| crystal | symmetry | case | functional | result | lab value |
|---|---|---|---|---|---|
| Be7SiN6 | P31m | treated as non-magnetic | r2SCAN | mean atomic volume 7.5 Å³ per atom | - |
| CaAl2S4 | I-4 | - | HSE06 | calculated electronic band gap 5.11 eV | CaAl2S4 (Fddd): band gap = 4.83 eV (single crystal, 13 K, optical absorption) |
| BaPtGe3 | I4mm | - | r2SCAN | net magnetic moment μ 0.00 μB/atom | - |
| SmAuBi2 | P4/nmm | - | PBEsol with Hubbard-I f levels | calculated E_g in the Hubbard-I limit (zero or 4f-level-limited) 0.0 eV | - |
| LiHf2Rh3 | P-3m1 | - | PBEsol | net magnetic moment μ 0.00 μB/atom | - |
| Rb2Te2 | P-62m | gap: HSE06, wavelength: 500, thickness: 500 | r2SCAN+rVV10 with independent particles and HSE06's gap, at long wavelengths | static refractive index in the independent-particle approximation 2.08; long-wavelength birefringence in the independent-particle approximation 0.621 | - |
| K2NaBi | Fm-3m | - | r2SCAN+rVV10 | net magnetic moment μ 0.00 μB/atom | - |
| Lu2ZrO5 | I-4m2 | - | r2SCAN | ρ_calc 8.24 g cm⁻³; energy above the convex hull of competing phases 150 meV/atom; cohesive energy 7.25 eV/atom | - |
| LiPd4H5 | I4/m | - | r2SCAN | mean atomic volume 8.5 Å³ per atom | - |
| NaBiTi2O6 | R3 | - | r2SCAN | net magnetic moment μ 0.00 μB/atom | - |
| Y2Au | Pnma | - | r2SCAN | mean atomic volume 26.4 Å³ per atom | volume = 26.05 Å³/atom (293 K, diffraction) |
| Zr4HI5 | C2/m | - | optB86b-vdW | formation energy per atom -0.66 eV/atom | - |
| RbSb3O4I2 | P1 | - | r2SCAN, static, by perturbation theory | static Kurtz–Perry coefficient d_KP 9.40 pm/V; maximum static nonlinear optical coefficient d over all directions for parallel polarisations 12.94 pm/V | - |
| LaGeH | Cmcm | - | r2SCAN | ρ_calc 6.34 g cm⁻³; energy above the convex hull of competing phases -104 meV/atom; cohesive energy 4.28 eV/atom; total DOS at the Fermi energy 0.15 per eV per atom | - |
| Y3InN | Pm-3m | - | r2SCAN | electrical resistivity due to phonon scattering at 300 K in the direction of highest conductivity, calculated with r²SCAN 25.14 μΩ-cm | - |
| HfSe3 | P21/m | - | a calculation of effective masses (r2SCAN on HSE06+D3's structure, without spin-orbit coupling) | m_h* along the lightest direction 0.21 m_0; largest principal effective mass of holes 2.60 m_0; energy separation between the highest and second-highest valence bands at the VBM k-point 0.35 eV; minimum interband spacing to the next-higher band over near-edge electron states 0.22 eV; closest approach in energy of the top valence band to the next lower band around the VBM 0.11 eV; energy separation between the CBM and the opposite-spin conduction band edge 0.00 eV | hole mass = 1.17 m_e (along a, nano-ARPES) |